compound, symmetry, case, functional, result, experimental value
La4P3S, "Cmmm, orthorhombic", -, DFT (r2SCAN), bulk modulus B 79 GPa, -
MoAl2O6, "P4_2/mnm, tetragonal", -, DFT (r2SCAN), D_calc 4.74 g/cc; energy relative to competing phases 58 meV per atom; energy of cohesion 6.03 eV per atom, -
Al4CaO7, "C2/c, monoclinic", "temperature: 300, mass of: Ca, mass: 160.0", "Boltzmann equation in the hybrid HSE06, with Ca's mass set to 160", "proportion of lattice thermal conductivity due to interband phonon tunnelling at room temperature (Boltzmann transport, HSE06, modified mass for one element) 8.35 %; proportion of heat-carrying phonon scattering due to 4-phonon interactions at room temperature (Peierls-Boltzmann equation, HSE06 hybrid functional, one element assigned a different mass) 7.8 %; Λ50% of κL accumulation (300 K, BTE, HSE06, one element's mass changed) 28.6 nm; a-axis lattice thermal conductivity at room temperature (BTE, HSE06, atomic mass of one element modified) 5.90 W m⁻¹ K⁻¹; HSE06 phonon thermal conductivity in the b direction at room temperature from Boltzmann transport theory with one element's mass artificially altered 5.83 W m⁻¹ K⁻¹; c-axis lattice thermal conductivity κl at room temperature from Boltzmann transport with the HSE06 hybrid functional and a modified mass for one element 8.81 W m⁻¹ K⁻¹", -
Sc6Sb5Te, "C2/m, monoclinic", -, DFT (r2SCAN), computed bandgap energy 0.00 eV, -
CoSb3 skutterudite, -, -, r²SCAN+rVV10, net spin moment 0.00 μB/atom, -
CoTmSi2, "Cmcm, orthorhombic", "(100) face, non-spin-polarized", DFT (r2SCAN), γ_surf 1.81 J m-2, -
La6ZnSi2, P-62m, -, DFT (r2SCAN), D_calc 6.06 g/cc; energy relative to competing phases 18 meV per atom; energy of cohesion 4.28 eV per atom; DOS at EF 1.07 per eV per atom, -
PbTe2, "P-3m1, trigonal", -, "r²SCAN, with independent particles", optical constant k of the film at 365 nm 2.75; 365 nm refractive index (RI) of the film 0.96, -
Ni12Mn3Ta, "P4/mmm, tetragonal", -, DFT (r2SCAN), ΔEf -0.23 eV per atom, -
GaVF6, R-3, -, r²SCAN+rVV10, average volume per atom 11.6 Å3/atom, -
Sc5Se6, C2/m, -, DFT (r2SCAN), average volume per atom 21.9 Å3/atom, -
NaGe3P3, Pmc21, -, DFT (r2SCAN), maximum directional lattice thermal conductivity at room temperature from the Boltzmann transport equation with r2SCAN 10.06 W m⁻¹ K⁻¹, -
MgLi2GeO4, "Pmn2_1, orthorhombic", -, harmonic phonons in HSE06 (as a correction to r²SCAN's), "1D u_rms (Ge, 298 K, HSE06) 0.0677 Å; average vibrational frequency of Ge (HSE06) 301 cm⁻¹", -
Ca3Al2As4, C2/c, -, hybrid DFT (HSE06), computed bandgap energy 1.73 eV, -
InAgGeSe4, "I-4, tetragonal", -, Boltzmann equation in the hybrid HSE06, "relative coherence contribution to the lattice thermal conductivity at room temperature (BTE, HSE06) 2.70 %; lattice thermal conductivity anisotropy ratio κ_max/κ_min at room temperature (BTE, HSE06) 1.01; phonon thermal conductivity κph in the direction where it is lowest, from the Boltzmann equation with HSE06 at room temperature 2.32 W m⁻¹ K⁻¹; HSE06-BTE average phonon linewidth normalized by frequency at room temperature 2.24 %; HSE06-BTE ⟨κl⟩ at room temperature 2.33 W m⁻¹ K⁻¹; average lattice thermal conductivity at room temperature for a grain size of 20 nm (HSE06) 0.694 W m⁻¹ K⁻¹", -
HgMgTe2, "R3m, rhombohedral", -, Boltzmann equation in the hybrid HSE06, "relative coherence contribution to the lattice thermal conductivity at room temperature (BTE, HSE06) 2.71 %; lattice thermal conductivity anisotropy ratio κ_max/κ_min at room temperature (BTE, HSE06) 1.39; phonon thermal conductivity κph in the direction where it is lowest, from the Boltzmann equation with HSE06 at room temperature 2.01 W m⁻¹ K⁻¹; HSE06-BTE average phonon linewidth normalized by frequency at room temperature 4.01 %; average lattice thermal conductivity at room temperature (HSE06) 2.53 W m⁻¹ K⁻¹", -
XA-type CoFe2Si, -, "j: 0.3, double counting: fixed, bands: r2scan, kelvin: 600", r²SCAN+DMFT at 600 K with J = 0.3 eV and a fixed double counting, relative change in resistivity for a tenfold reduction in the assumed scattering rate 30 %; electronic contribution to the thermal conductivity of the paramagnetic phase at 600 K (DMFT) 12.4 W m⁻¹ K⁻¹, -
y-Y2Si2O7, -, -, DFT (r2SCAN), average volume per atom 12.8 Å3/atom, volume = 12.79 Å³/atom (diffraction)
YAlTeO6, P312, -, DFT (r2SCAN), bulk modulus B 166 GPa, -
Mn5GeB2, "I4/mcm, tetragonal", -, DFT (r2SCAN), average volume per atom 10.7 Å3/atom, -
VP2, "C2/m, monoclinic", -, DFT (r2SCAN), computed bandgap energy 0.00 eV, -
barium tetragermanate-type BaSi4O9, "P321, trigonal", (10-10) face, DFT (r2SCAN), γ_surf 2.96 J m-2, -
ZnCuAgSiTe4, "I-4, tetragonal", -, HSE06+D3, computed bandgap energy 1.13 eV, -
Nb3Sr4O10, "Pbca, orthorhombic", -, DFT (r2SCAN), shear modulus of elasticity 67 GPa; elastic modulus 176 GPa, -